GGA-PBEsol predicts that MnFe3 [Pm-3m] (remark: doubtful) has an elastic constant C12 of 160.3 GPa, an elastic constant C44 of 229.7 GPa, a largest spin moment on one atom of 2.211 μB, a Poisson's ratio (Hill average) of 0.212, a longitudinal speed of sound in a polycrystal of 6.904 km/s and a transverse speed of sound in a polycrystal of 4.173 km/s.
GGA-PBEsol predicts that ZrIrCoAl [F-43m] has an elastic constant C12 of 161.6 GPa, an elastic constant C44 of 96.55 GPa, a largest spin moment on one atom of 0.952 μB, a Poisson's ratio (Hill average) of 0.328, a longitudinal speed of sound in a polycrystal of 5.388 km/s and a transverse speed of sound in a polycrystal of 2.729 km/s.
GGA-PBEsol predicts that Mn<sub>2</sub>GaSi [P4/mmm] has an elastic constant C12 of 107.9 GPa, an elastic constant C13 of 136.0 GPa, an elastic constant C33 of 194.9 GPa, an elastic constant C44 of 99.75 GPa, a largest spin moment on one atom of 1.981 μB and a Poisson's ratio (Hill average) of 0.330.
GGA-PBEsol gives Sc<sub>2</sub>HfMn [P4/mmm] an elastic constant C12 of 67.89 GPa, an elastic constant C13 of 67.06 GPa, an elastic constant C33 of 82.06 GPa, an elastic constant C44 of 46.30 GPa, a largest spin moment on one atom of 1.774 μB and a Poisson's ratio (Hill average) of 0.335.
GGA-PBEsol gives MnFeIr<sub>2</sub> [I-4m2] (remark: doubtful) an elastic constant C12 of 226.2 GPa, an elastic constant C13 of 173.9 GPa, an elastic constant C33 of 439.5 GPa, an elastic constant C44 of 211.3 GPa, a largest spin moment on one atom of 2.173 μB and a Poisson's ratio (Hill average) of 0.238.
GGA-PBEsol predicts that FeAu3 [I4/mmm] has an elastic constant C12 of 154.1 GPa, an elastic constant C13 of 164.7 GPa, an elastic constant C33 of 196.1 GPa, an elastic constant C44 of 58.93 GPa, a largest spin moment on one atom of 3.120 μB and a Poisson's ratio (Hill average) of 0.412. Measurements on FeAu3 (alloy, Fm-3m) find an ordered moment of 3 μB (for Fe, SQUID magnetometry).
GGA-PBEsol gives RuCo<sub>2</sub>Ag [P3m1] an elastic constant C12 of 178.1 GPa, an elastic constant C13 of 116.6 GPa, an elastic constant C33 of 331.4 GPa, an elastic constant C44 of 56.66 GPa, a largest spin moment on one atom of 1.730 μB and a Poisson's ratio (Hill average) of 0.327.
GGA-PBEsol gives MgZrIrMn [F-43m] an elastic constant C12 of 116.1 GPa, an elastic constant C44 of 86.34 GPa, a largest spin moment on one atom of 3.219 μB and a Poisson's ratio (Hill average) of 0.344.
GGA-PBEsol predicts that MnIrCu₂ [I4/mmm, no. 139] has an elastic constant C12 of 185.9 GPa, an elastic constant C13 of 168.0 GPa, an elastic constant C33 of 261.8 GPa, an elastic constant C44 of 107.4 GPa, a largest spin moment on one atom of 3.340 μB and a Poisson's ratio (Hill average) of 0.344.
GGA-PBEsol gives CrNi<sub>2</sub>Pd [P4/mmm] an elastic constant C12 of 168.7 GPa, an elastic constant C13 of 165.9 GPa, an elastic constant C33 of 293.9 GPa, an elastic constant C44 of 148.1 GPa, a largest spin moment on one atom of 2.325 μB and a Poisson's ratio (Hill average) of 0.286.
optB88-vdW predicts that TiCu<sub>3</sub> [Pm-3m] has an elastic constant C12 of 119.8 GPa, an elastic constant C44 of 51.33 GPa, a largest spin moment on one atom of 0.744 μB and a Poisson's ratio (Hill average) of 0.408.
r²SCAN predicts that PtCo2Pd [P4mm] (remark: doubtful: it relaxed to a cell whose proportions differ from the given one's by over 8%) has an elastic constant C12 of 109.1 GPa, an elastic constant C13 of 186.2 GPa, an elastic constant C33 of 269.4 GPa, an elastic constant C44 of 108.2 GPa, a largest spin moment on one atom of 2.163 μB and a Poisson's ratio (Hill average) of 0.327.
GGA-PBEsol predicts that CaCoCu₂ [R3m, no. 160] has an elastic constant C12 of 64.86 GPa, an elastic constant C13 of 18.35 GPa, an elastic constant C33 of 104.8 GPa, an elastic constant C44 of 14.83 GPa, a largest spin moment on one atom of 1.000 μB and a Poisson's ratio (Hill average) of 0.289.
GGA-PBEsol gives TiCd<sub>2</sub> [P6/mmm] an elastic constant C12 of 81.39 GPa, an elastic constant C13 of 46.62 GPa, an elastic constant C33 of 163.4 GPa, an elastic constant C44 of 39.67 GPa, a largest spin moment on one atom of 0.143 μB and a Poisson's ratio (Hill average) of 0.288.
GGA-PBEsol predicts that CoNi<sub>3</sub> [R-3m] has an elastic constant C12 of 160.0 GPa, an elastic constant C13 of 123.7 GPa, an elastic constant C33 of 449.8 GPa, an elastic constant C44 of 98.38 GPa, a largest spin moment on one atom of 1.678 μB and a Poisson's ratio (Hill average) of 0.287. Measurements on CoNi3 (alloy, Fm-3m) find an ordered moment of 1.9 μB (for Co, neutron diffuse scattering).
GGA-PBEsol gives LaAuMn2 [R3m] (remark: not the ground state) an elastic constant C12 of 2.72 GPa, an elastic constant C13 of 4.42 GPa, an elastic constant C33 of 52.49 GPa, an elastic constant C44 of 8.08 GPa, a largest spin moment on one atom of 3.388 μB and a Poisson's ratio (Hill average) of 0.231.